Computed values

crystal; symmetry; system; method; result; experiment
GeSi7C8; R3m; under uniaxial strain of -1% in the [0001] direction; GGA-PBE; "hole mass (harmonic mean over directions) 0.646 m_e; energy relative to the unstrained cell 1.749 meV/atom; uniaxial stress, positive in tension -5.174 GPa"; -
L12 Pd3Fe; Pm-3m; -; GGA-PBEsol; "elastic constant C44 106.3 GPa; largest spin moment on one atom 3.244 μB; Poisson's ratio (Hill average) 0.330; longitudinal speed of sound in a polycrystal 5.207 km/s; transverse speed of sound in a polycrystal 2.625 km/s; elastic Debye temperature 363.8 K"; C44 = 90 GPa (L12 ordered (Cu3Au type), 80 K), ordered moment = 2.86 μB (for Fe, ordered alloy, neutron diffraction)
BiPb2AsS6; C2/m; -; GGA-PBE; volume 25.1 Å³/atom; -
EuCuP2 (europium copper phosphide); Pnma; -; PBE+U; energy of formation -0.63 eV/atom; -